{"formula": "Ba(N3)2", "sg": "P21/m", "xc": "r2SCAN0", "lattice parameter a [angstrom]": 5.439, "length of lattice vector b [angstrom]": 4.377, "lattice constant c [angstrom]": 9.593, "unit cell parameter beta [°]": 99.21, "lab value": "a = 5.448, b = 4.399, c = 9.613 Å (single crystal, single-crystal X-ray diffraction, on the paper's own axes)"}
{"formula": "fangite (Tl3AsS4)", "case": "geometry optimized at the r²SCAN+rVV10 level", "xc": "G0W0 from r2SCAN, plus r2SCAN's shift by spin-orbit coupling", "theoretical E_gap [eV]": 2.51, "lab value": "band gap = 1.8 eV"}
{"formula": "TiAl3-type TaPd3", "xc": "r2SCAN+rVV10", "lattice parameter a [angstrom]": 3.881, "lattice constant c [angstrom]": 7.978, "lab value": "a = 3.89 Å (TiAl3 type (DO22))"}
{"formula": "Li2BeF4", "sg": "R-3", "xc": "BEEF-vdW", "formation energy from the elements [eV/atom]": -3.25, "lab value": "formation enthalpy = -2272.7 kJ/mol (hexagonal, 298 K)"}